DFT results

spinel CdIn2S4, gap: G0W0, wavelength: 480, thickness: 500
functional: G0W0 from r²SCAN
calculated band gap by G0W0 to which the spectrum is moved: 2.50 eV
experiment: band gap 2.3 eV (thiospinel, powder, UV-vis/NIR diffuse reflectance)

La2S2Se [Pnma], gap: G0W0, wavelength: 589, thickness: 500
functional: G0W0 from r²SCAN
calculated band gap by G0W0 to which the spectrum is moved: 1.85 eV

orthorhombic GaLiS2, gap: G0W0, wavelength: 589, thickness: 500
functional: G0W0 from r²SCAN
calculated band gap by G0W0 to which the spectrum is moved: 4.95 eV
experiment: band gap 4.15 eV

ZrCuSiAs-type AsLaOZn, gap: G0W0, wavelength: 808, thickness: 500
functional: G0W0 from r²SCAN
calculated band gap by G0W0 to which the spectrum is moved: 1.61 eV
experiment: optical gap 1.5 eV (direct allowed; weak absorption tail below 3 eV, assigned with bulk data and calculations, optical absorption)